Calculated properties

[r²SCAN+rVV10] tetragonal AlZnBiS₄ (P4/nnc): calculated band gap = 1.3 eV
[r2SCAN meta-GGA] ZrSnO4 (P2/c): calculated band gap = 4.1 eV
[r2SCAN meta-GGA] CsRb3Ir4Ta4O24 (P312): calculated band gap = 0.8 eV
[HSE06 hybrid DFT] trigonal HfAs₂S₂ (P3̄m1): calculated band gap = 0.3 eV
[GW (G₀W₀@r²SCAN)] 1T-platinum disulfide, start: r²SCAN: calculated band gap = 0.8 eV; vs experiment: band gap 0.95 eV
[r2SCAN meta-GGA] tetragonal mercuric bromide (I4/mmm): calculated band gap = 2.2 eV; vs experiment: HgBr2 (Cmc21): band gap 3.3 eV
[HSE06 hybrid DFT] rhombohedral HgGe₂Si₂₀P₆H₆ (R3̄): calculated band gap = 2.1 eV
[HSE06 hybrid DFT] orthorhombic YRb₂F₅ (Pnma): calculated band gap = 8.9 eV